Computed values

compound & space group & case & functional & remark & result & observed \\
\hline
TiPdAl & P6$_{3}$/mmc, No. 194 & - & optB88-vdW & - & D(E) averaged from about 0.2 eV below to about 0.2 eV above E$_{F}$ 0.719 states/eV per atom & - \\
TaW$_{5}$ & Cmmm, No. 65 & uniaxial [001] strain of -3.6% & r2SCAN+D3(BJ) & - & D(E) averaged from about 0.2 eV below to about 0.2 eV above E$_{F}$ 0.327 states/eV per atom; elastic strain energy 24.89 meV atom⁻¹; applied uniaxial stress (σ > 0 for tension) -13.94 GPa & - \\
CoNi3 & R-3m & +0.8% biaxial strain in the (0001) plane & HSE & - & D(E) averaged from about 0.2 eV below to about 0.2 eV above E$_{F}$ 0.432 states/eV per atom; spin polarisation near the Fermi level -48.81 %; maximum atom-resolved spin moment 2.128 Bohr magnetons; elastic strain energy 21.49 meV atom⁻¹; mean in-plane stress σ$_{∥}$ (positive = tensile) 7.831 GPa & unstrained CoNi3 (alloy, Fm-3m): ordered moment = 1.9 μB (for Co, neutron diffuse scattering) \\
CaIr$_{2}$SiGe & I4mm, No. 107 & - & GGA-PBEsol & - & D(E) averaged from about 0.2 eV below to about 0.2 eV above E$_{F}$ 0.279 states/eV per atom & - \\
In2GaN2As & P3m1 & - & HSE & - & D(E) averaged from about 0.2 eV below to about 0.2 eV above E$_{F}$ 0.064 states/eV per atom; Hill shear modulus 44.90 GPa; VRH Young's modulus 118.4 GPa; second-order elastic constant C$_{11}$ 182.7 GPa; second-order elastic constant C$_{12}$ 81.15 GPa; second-order elastic constant C$_{13}$ 62.20 GPa & - \\
SrMgZn2Ge2 & P-3m1 & - & GGA-PBEsol & - & D(E) averaged from about 0.2 eV below to about 0.2 eV above E$_{F}$ 0.211 states/eV per atom; Hill shear modulus 28.77 GPa; VRH Young's modulus 73.64 GPa; second-order elastic constant C$_{11}$ 123.1 GPa; second-order elastic constant C$_{12}$ 44.52 GPa; second-order elastic constant C$_{13}$ 36.18 GPa & - \\
VS$_{2}$ & P6$_{3}$mc, No. 186 & - & BEEF-vdW & doubtful: it relaxed to a cell whose proportions differ from the given one's by over 8% & D(E) averaged from about 0.2 eV below to about 0.2 eV above E$_{F}$ 0.515 states/eV per atom; spin polarisation near the Fermi level -0.71 %; maximum atom-resolved spin moment 0.604 Bohr magnetons & - \\
RbMnSe2 & I-4m2 & - & rev-vdW-DF2+SOC & - & D(E) averaged from about 0.2 eV below to about 0.2 eV above E$_{F}$ 0.466 states/eV per atom; maximum atom-resolved spin moment 3.740 Bohr magnetons; magnitude of the largest atomic orbital magnetic moment 0.040 Bohr magnetons & - \\